DFT results

At the r2SCAN, harmonic level, Mg16Cd7SnTe8Se16 (Pm) shows a lowest optical phonon at Γ (negative if imaginary) by r2SCAN of 32 cm⁻¹, a highest phonon at Γ without the LO shift by r2SCAN of 312 cm⁻¹, a lowest phonon among the waves that double the cell (negative if imaginary) by r2SCAN of 21 cm⁻¹, a most imaginary phonon (negative, or 0 if there is none) by r2SCAN of 0 cm⁻¹, a top of the phonon spectrum by r2SCAN of 317 cm⁻¹ and a mean phonon frequency by r2SCAN of 156 cm⁻¹.
At the r2SCAN, harmonic level, HgBeS2 (I-42d) shows a lowest optical phonon at Γ (negative if imaginary) by r2SCAN of 46 cm⁻¹, a highest phonon at Γ without the LO shift by r2SCAN of 522 cm⁻¹, a lowest phonon among the waves that double the cell (negative if imaginary) by r2SCAN of 31 cm⁻¹, a most imaginary phonon (negative, or 0 if there is none) by r2SCAN of 0 cm⁻¹, a top of the phonon spectrum by r2SCAN of 567 cm⁻¹ and a mean phonon frequency by r2SCAN of 265 cm⁻¹.
According to r2SCAN, harmonic, Y16SiC7S8 (P-1) has a lowest optical phonon at Γ (negative if imaginary) by r2SCAN of 103 cm⁻¹, a highest phonon at Γ without the LO shift by r2SCAN of 495 cm⁻¹, a lowest phonon among the waves that double the cell (negative if imaginary) by r2SCAN of 61 cm⁻¹, a most imaginary phonon (negative, or 0 if there is none) by r2SCAN of 0 cm⁻¹, a top of the phonon spectrum by r2SCAN of 515 cm⁻¹ and a mean phonon frequency by r2SCAN of 237 cm⁻¹.
According to r2SCAN, harmonic, Zn7Sn8BiAs16 (I-4) has a lowest optical phonon at Γ (negative if imaginary) by r2SCAN of 22 cm⁻¹, a highest phonon at Γ without the LO shift by r2SCAN of 229 cm⁻¹, a lowest phonon among the waves that double the cell (negative if imaginary) by r2SCAN of 4 cm⁻¹ and a top of the phonon spectrum by r2SCAN of 233 cm⁻¹.
At the r2SCAN, harmonic level, V3SiN (Cmcm) shows a lowest optical phonon at Γ (negative if imaginary) by r2SCAN of 151 cm⁻¹, a highest phonon at Γ without the LO shift by r2SCAN of 639 cm⁻¹, a lowest phonon among the waves that double the cell (negative if imaginary) by r2SCAN of 27 cm⁻¹ and a top of the phonon spectrum by r2SCAN of 649 cm⁻¹.
At the r2SCAN, harmonic level, tetragonal BaO2 shows a lowest optical phonon at Γ (negative if imaginary) by r2SCAN of 169 cm⁻¹, a highest phonon at Γ without the LO shift by r2SCAN of 908 cm⁻¹, a lowest phonon among the waves that double the cell (negative if imaginary) by r2SCAN of 64 cm⁻¹, a most imaginary phonon (negative, or 0 if there is none) by r2SCAN of 0 cm⁻¹, a top of the phonon spectrum by r2SCAN of 912 cm⁻¹ and a mean phonon frequency by r2SCAN of 251 cm⁻¹. In experiments on it, the highest zone-centre phonon is 843 cm⁻¹ (powder, Raman).
According to r2SCAN, harmonic, Ti3AlC4 (Pm-3m) has a lowest optical phonon at Γ (negative if imaginary) by r2SCAN of 241 cm⁻¹, a highest phonon at Γ without the LO shift by r2SCAN of 613 cm⁻¹, a lowest phonon among the waves that double the cell (negative if imaginary) by r2SCAN of 182 cm⁻¹, a most imaginary phonon (negative, or 0 if there is none) by r2SCAN of 0 cm⁻¹, a top of the phonon spectrum by r2SCAN of 729 cm⁻¹ and a mean phonon frequency by r2SCAN of 423 cm⁻¹.
According to r2SCAN, harmonic, Sc2Ni3Ge5 (Cmc21) has a lowest optical phonon at Γ (negative if imaginary) by r2SCAN of 65 cm⁻¹, a highest phonon at Γ without the LO shift by r2SCAN of 302 cm⁻¹, a lowest phonon among the waves that double the cell (negative if imaginary) by r2SCAN of 37 cm⁻¹, a most imaginary phonon (negative, or 0 if there is none) by r2SCAN of 0 cm⁻¹, a top of the phonon spectrum by r2SCAN of 302 cm⁻¹ and a mean phonon frequency by r2SCAN of 174 cm⁻¹.
According to r2SCAN, harmonic, Sr3Ga3Ge2TaO14 (P321) has a lowest optical phonon at Γ (negative if imaginary) by r2SCAN of 57 cm⁻¹, a highest phonon at Γ without the LO shift by r2SCAN of 831 cm⁻¹, a lowest phonon among the waves that double the cell (negative if imaginary) by r2SCAN of 53 cm⁻¹, a most imaginary phonon (negative, or 0 if there is none) by r2SCAN of 0 cm⁻¹, a top of the phonon spectrum by r2SCAN of 836 cm⁻¹ and a mean phonon frequency by r2SCAN of 360 cm⁻¹.
According to r2SCAN, harmonic, OsAsSe (P21/c) has a lowest optical phonon at Γ (negative if imaginary) by r2SCAN of 117 cm⁻¹, a highest phonon at Γ without the LO shift by r2SCAN of 310 cm⁻¹, a lowest phonon among the waves that double the cell (negative if imaginary) by r2SCAN of 75 cm⁻¹, a most imaginary phonon (negative, or 0 if there is none) by r2SCAN of 0 cm⁻¹, a top of the phonon spectrum by r2SCAN of 310 cm⁻¹ and a mean phonon frequency by r2SCAN of 202 cm⁻¹.
At the r2SCAN, harmonic level, Fe3Ni3Pt2 (Pmmm) shows a lowest optical phonon at Γ (negative if imaginary) by r2SCAN of 94 cm⁻¹, a highest phonon at Γ without the LO shift by r2SCAN of 253 cm⁻¹, a lowest phonon among the waves that double the cell (negative if imaginary) by r2SCAN of 57 cm⁻¹, a most imaginary phonon (negative, or 0 if there is none) by r2SCAN of 0 cm⁻¹, a top of the phonon spectrum by r2SCAN of 273 cm⁻¹ and a mean phonon frequency by r2SCAN of 179 cm⁻¹.
At the r2SCAN, harmonic level, Hf5ZrC4 (C2/m) shows a lowest optical phonon at Γ (negative if imaginary) by r2SCAN of 105 cm⁻¹, a highest phonon at Γ without the LO shift by r2SCAN of 633 cm⁻¹, a lowest phonon among the waves that double the cell (negative if imaginary) by r2SCAN of 25 cm⁻¹, a most imaginary phonon (negative, or 0 if there is none) by r2SCAN of 0 cm⁻¹, a top of the phonon spectrum by r2SCAN of 633 cm⁻¹ and a mean phonon frequency by r2SCAN of 308 cm⁻¹.